DFT results

Formula, Symmetry, Method, Atomic volume [Å³ per atom], expt.
Ga3CrTe5, P3m1, r2SCAN+rVV10, 29, -
thallium fluoride (TlF), Fm3̄m, r2SCAN meta-GGA, 22, TlF (Pma2): volume 21.63 Å³/atom (diffraction)
mercury palladium sulfide HgPdS₂, C2/m, r2SCAN meta-GGA, 22, -
lithium manganese oxide LiMn₄O₈, Cm, r2SCAN+U, 11, "LiMn4O8 (P213): volume 10.42 Å³/atom (293 K, diffraction)"
Ca₂BN₂(N₃), R3̄m, HSE06 hybrid DFT, 16, -
PbPd2O6, P-31m, r2SCAN+rVV10, 12, -
TlBiGeS₄, P2₁/c, r2SCAN+rVV10, 25, -
cesium silver niobium selenide Cs₂AgNbSe₄, Fddd, r2SCAN+rVV10, 50, -
lithium iron oxide Li₂FeO₃, P1̄, r2SCAN+U, 9, -
LiH₂(BH₄), I4₁md, HSE06 hybrid DFT, 8, -
francium zirconium arsenide Fr₂ZrAs₂, Ibam, r2SCAN+rVV10, 41, -
calcium hexafluorozirconate (CaZrF₆), Cmme, r2SCAN meta-GGA, 13, -
Na-Mg-Sn compound Na₂Mg₃Sn₂, Ibam, r2SCAN meta-GGA, 25, -
Mn₂OF₂, C2/c, r2SCAN+U, 13, -
zinc imide (ZnNH), Pmn2₁, r2SCAN meta-GGA, 11, -
Ti-Ru-Sn compound Ti₄Ru₇Sn₄, P4̄3m, r2SCAN meta-GGA, 16, -